Formula  Symmetry  Case  lab value  Functional  Remark  Result
KLaZr2O6  #121  -  -  PBE  -  hole mass (harmonic mean over directions) 1.338 m_e
ordered In0.5Ga0.5N  #26  uniaxial [010] strain of -1.5%  -  GFN1-xTB (tight binding)  -  volume 14.8 Å³ per atom
AsSbSTe2  -  sheet, +3.2% biaxial strain in its plane  -  HSE06+D3(BJ)  -  calculated smallest direct gap 1.387 eV
layered perovskite Sr2RuO4  I4/mmm  -2% uniaxial strain along [100]  -  PBE  -  net moment 0.02 μB per atom
LiCrS2  #164  -  -  PBEsol+U  not the ground state  net moment 0.75 μB per atom
LaLuO3  #164  -  -  MACE-MPA-0+D3(BJ) (machine-learned potential)  -  energy of formation -3.70 eV per atom
ScSn3Si4  Pm-3m  -0.75% biaxial strain in the (001) plane  -  GFN1-xTB (tight binding)  -  energy relative to the unstrained cell 1.886 meV/atom; mean in-plane stress, positive in tension -2.421 GPa
Tl3Br2I  #187  -  -  PET-OMAD-S (machine-learned potential)  -  volume 36.9 Å³ per atom
Ru3Ni  #36  uniaxial [001] strain of -2%  -  PBE  -  lattice constant a 8.530 Å; lattice constant b 5.360 Å; lattice constant c 4.558 Å; density 11.54 g/cm³; mean distance to the nearest neighbour 2.614 Å; shortest distance from Ni to its first shell of neighbours 2.622 Å
cubic perovskite PbSnO3  -  -  PbSnO3 (Fd-3m): band gap 2.8 eV (powder, UV-vis diffuse reflectance)  RPBE  -  calculated smallest direct gap 1.326 eV
KMnHf2F11  #2  -  -  r2SCAN  -  largest spin moment on one atom 4.650 μB
Ca2MnZnO6  #123  -  -  PBEsol  -  density 4.564 g/cm³; mean distance to the nearest neighbour 1.993 Å; lattice constant a 3.727 Å; lattice constant c 7.764 Å; mean distance from the Zn site to its 6 nearest neighbours 1.936 Å